With GW (G0W0@PBE), we obtain for 3C-carborundum (at 15 GPa) a computed lowest direct bandgap of 5.718 eV. In experiments on SiC (3C, F-43m) at ambient pressure, the smallest direct gap is 6.0 eV (298 K).

Calculations on NbKO2 in P6_3/mmc with DFT (LDA) yield a computed lowest direct bandgap of 1.527 eV.

Calculations on double perovskite Cs2AgInBr6 in Fm-3m with revTPSS yield a computed lowest direct bandgap of 0.343 eV. Measurements on it find an optical gap of 2.36 eV (powder, diffuse reflectance).

Calculations on ScYN2 in P3m1 (constrained to the YAlN2 lattice) with DFT-HSE06 yield a computed lowest direct bandgap of 4.110 eV.

Calculations on wurtzite silver monoiodide (at 1 GPa) with PBE0 yield a computed lowest direct bandgap of 2.719 eV. Experiment gives AgI (wurtzite, P63mc) at ambient pressure a band gap of 2.8 eV (300 K).

With GW (G0W0@PBEsol), we obtain for ZrPtGe in F-43m (at 6 GPa) a computed lowest direct bandgap of 2.456 eV.

Calculations on CuAu-ordered GaP0.5As0.5 in P-4m2 with B3LYP yield a computed lowest direct bandgap of 2.300 eV. In the lab, GaP0.5As0.5 (alloy, F-43m) shows a smallest direct gap of 2.04 eV (polycrystal, 1e+17 carriers per cm³, 300 K, electroreflectance).

With DFT-r2SCAN, we obtain for cubic strontium dichloride ([111] axis strained uniaxially by -3%) a computed lowest direct bandgap of 5.996 eV. In experiments on unstrained SrCl2 (Fm-3m), the band gap is 7.5 eV.